Mo2S2Se4W (Cm), +2.4% [010] uniaxial strain by GFN1-xTB (tight binding) (remark: without LO-TO splitting) -> highest Γ-point phonon frequency 376 cm-1
NbRh (Pm-3m), on the lattice of MnRh by MACE-MPA-0 (machine-learned potential) (remark: without LO-TO splitting) -> highest Γ-point phonon frequency 181 cm-1
GaAl2PAs2 (Imm2) by PBEsol (remark: without LO-TO splitting) -> highest Γ-point phonon frequency 423 cm-1
ordered K0.5Rb0.5Au (P4/mmm) by r²SCAN (remark: without LO-TO splitting) -> highest Γ-point phonon frequency 132 cm-1
B3Ca4LiN6 (Im-3m) by r²SCAN (remark: without LO-TO splitting) -> highest Γ-point phonon frequency 1763 cm-1
Ba2F2Te2Zn (P-4m2), +1.12% shear deformation between [001] and [100] by PBEsol (remark: without LO-TO splitting) -> highest Γ-point phonon frequency 255 cm-1
rhombohedral B2Mo by HSE06 (remark: without LO-TO splitting) -> highest Γ-point phonon frequency 933 cm-1
HfS (I41md) by r²SCAN (remark: without LO-TO splitting) -> highest Γ-point phonon frequency 361 cm-1
alpha-O4Sr2V, biaxially strained by +1% in the (001) plane by PET-OMat-S (machine-learned potential) (remark: without LO-TO splitting) -> highest Γ-point phonon frequency 591 cm-1; vs experiment: unstrained O4Sr2V (tetragonal K2NiF4-type, I4/mmm): highest zone-centre phonon 612 cm⁻¹ (ceramic, 13 K, infrared reflectivity)
Sr2Ca2Bi2S (I4/mmm), -1.5% uniaxial strain along [001] by HSE06 (remark: without LO-TO splitting) -> highest Γ-point phonon frequency 386 cm-1
BaISe (Immm) by PBEsol (remark: without LO-TO splitting) -> highest Γ-point phonon frequency 280 cm-1
HgTe (P42/mnm), +1.5% biaxial strain in the (001) plane by SevenNet-0 (machine-learned potential) (remark: without LO-TO splitting) -> highest Γ-point phonon frequency 122 cm-1; vs experiment: HgTe (zinc blende, F-43m): highest zone-centre phonon 116 cm⁻¹ (film, 1.5 K, resonant Raman scattering)
ordered In0.25Al0.75Sb0.5As0.5 (P3m1) by PET-MAD-S 1.6 (machine-learned potential) (remark: without LO-TO splitting) -> highest Γ-point phonon frequency 361 cm-1
NaBaSeF (P4/nmm) by N12 (remark: without LO-TO splitting) -> highest Γ-point phonon frequency 282 cm-1
FeMn5 (P-62m), +3.38% shear deformation between [11-20] and [1-100] by PET-OMat-S (machine-learned potential) (remark: without LO-TO splitting) -> highest Γ-point phonon frequency 286 cm-1
CuIrZr (Cmcm), at 10 GPa by SevenNet-0 (machine-learned potential) (remark: without LO-TO splitting) -> highest Γ-point phonon frequency 228 cm-1
BeNaP (P4/nmm) by LDA (remark: without LO-TO splitting) -> highest Γ-point phonon frequency 600 cm-1
Sr2Bi3 (Immm), on the lattice of Ba2Bi3 by PET-OMat-S (machine-learned potential) (remark: without LO-TO splitting) -> highest Γ-point phonon frequency 97 cm-1
NiAs-type PtSn by HSE06 (remark: without LO-TO splitting) -> highest Γ-point phonon frequency 192 cm-1
As4BeCdGe2 (I-4) by PBEsol (remark: without LO-TO splitting) -> highest Γ-point phonon frequency 481 cm-1
CaAg3Al2 (Cmmm) by HSE06 (remark: without LO-TO splitting) -> highest Γ-point phonon frequency 366 cm-1
Al4Co3Rh (P4/mmm) by PBEsol (remark: without LO-TO splitting) -> highest Γ-point phonon frequency 418 cm-1
L21 AlCo2V by r²SCAN (remark: without LO-TO splitting) -> highest Γ-point phonon frequency 364 cm-1
Hf2N4NbZr (P4mm) by PET-OMat-S (machine-learned potential) (remark: without LO-TO splitting) -> highest Γ-point phonon frequency 566 cm-1
AgCuN2O2Si2 (Pm) by MACE-MPA-0 (machine-learned potential) (remark: without LO-TO splitting) -> highest Γ-point phonon frequency 1039 cm-1
CaMg5Se6 (C2/m), +1% (100) biaxial strain, out-of-plane dimension fixed by PBEsol (remark: without LO-TO splitting) -> highest Γ-point phonon frequency 308 cm-1
ordered Pb2CdS1.5Se1.5 (C2/m), +1.5% [010] uniaxial strain by r²SCAN (remark: without LO-TO splitting) -> highest Γ-point phonon frequency 207 cm-1
Mo3Pd2V3 (R32) by HSE06 (remark: without LO-TO splitting) -> highest Γ-point phonon frequency 248 cm-1
4H-CSi, at 15 GPa by r²SCAN (remark: without LO-TO splitting) -> highest Γ-point phonon frequency 988 cm-1; vs experiment: CSi (3C (zinc blende), F-43m) at ambient pressure: highest zone-centre phonon 797.5 cm⁻¹ (292 K, FTIR reflectance)
Hg3Se2SnTe2 (Fmm2) by HSE06 (remark: without LO-TO splitting) -> highest Γ-point phonon frequency 137 cm-1
AgCl6InLi2 (R3) by PBEsol (remark: without LO-TO splitting) -> highest Γ-point phonon frequency 277 cm-1
As2Ga3N (P3m1), +2.4% (10-10) biaxial strain, out-of-plane dimension fixed by PBEsol (remark: without LO-TO splitting) -> highest Γ-point phonon frequency 540 cm-1